First-principles data

Compound & Symmetry & Case & Theory & Remark & Result & measured \\
\hline
MgMnO₂ & Cm, no. 8 & - & GGA-PBE & - & average volume per atom 12.6 Å3/atom & - \\
Sn₃SSe₅ & P3m1, no. 156 & - & GW (G₀W₀@PBE) & - & theoretical E_g (direct) 1.280 eV & Sn3SSe5 (alloy, P-3m1): optical gap 1.41 eV (300 K, piezoreflectance) \\
BiS2 & C2/m & +1.6% uniaxial strain along [100], other dimensions held & MACE-MPA-0+D3(BJ) (machine-learned potential) & - & energy relative to the unstrained structure 1.778 meV/atom; applied uniaxial stress (σ > 0 for tension) 1.513 GPa & - \\
Mo3Ni & Pm-3m & - & EAM (force field) & without LO-TO splitting & maximum zone-center phonon frequency (no LO-TO splitting) 199 cm-1 & - \\
Ge₂S₂TeSe & - & nanosheet, biaxially strained in plane by -0.8% & MACE-MPA-0 (machine-learned potential) & - & energy relative to the unstrained structure 1.455 meV/atom; avg. in-plane σ_2D (tension > 0) -0.805 N/m & - \\
Li2H2SeO5 & P21 & -2.4% uniaxial strain along [001] & SCAN & doubtful & directionally averaged hole effective mass (harmonic mean) 5.965 m₀ & - \\
Y₂PbSnO₆ & R32, no. 155 & - & optB88-vdW & - & conduction-band effective mass 8.49 m₀ & - \\
CuAlSSe & Cc, no. 9 & - & GGA-PBEsol & - & conduction-band effective mass 0.16 m₀ & - \\
CuInSn₂O₆ & Pmm2, no. 25 & ε_[001] = +2.4%, uniaxial & DFT-LDA & - & average volume per atom 13.9 Å3/atom & - \\
Ge5SiN8 & Pm & - & GGA-PBE & - & theoretical bandgap 2.27 eV & - \\
zirconium germanate (ZrGeO₄) & P4̄m2, no. 115 & 3 GPa & GGA-PBEsol & - & conduction-band effective mass 0.26 m₀ & - \\
Ba₂NiSe₃O₉ & P1̄, no. 2 & - & PBE+U & - & average volume per atom 17.1 Å3/atom & - \\